* TaNb$_{2}$N$_{3}$ in P$\bar{6}$m2, no. 187, (11$\bar{2}$0) face, 5.9 Å thick film: r2SCAN meta-GGA work function 4.3 eV
* B2 iron rhodium, (110) face, 4.2 Å thick film: DFT (PBEsol) work function 4.9 eV
* HfPdAl in F$\bar{4}$3m, no. 216, (110) face, 8.7 Å thick film: DFT (PBEsol) work function 4.0 eV
* Fe$_{2}$CoPd in P4/mmm, no. 123, (110) face, 5.7 Å thick film: DFT (PBE) work function 4.5 eV
* 6R-TaSe2 in R3m, sheet, 1 layer: PBE+D3(BJ) work function 4.6 eV; vs experiment: TaSe2 (P63/mmc): work function 5.5 eV (film, 4 layers, in-situ ultraviolet photoemission)
* Pd$_{4}$Au$_{3}$Ag$_{2}$In$_{3}$ in Imm2, no. 44, (010) face, 6.3 Å thick film: r2SCAN meta-GGA work function 4.4 eV
* Mn$_{2}$SiGe in P2$_{1}$, no. 4, (001) face, 13.8 Å thick film: DFT (PBE) work function 4.3 eV
* zincblende indium bismuthide, (110) face, 14.5 Å thick film: DFT (PBE) work function 4.1 eV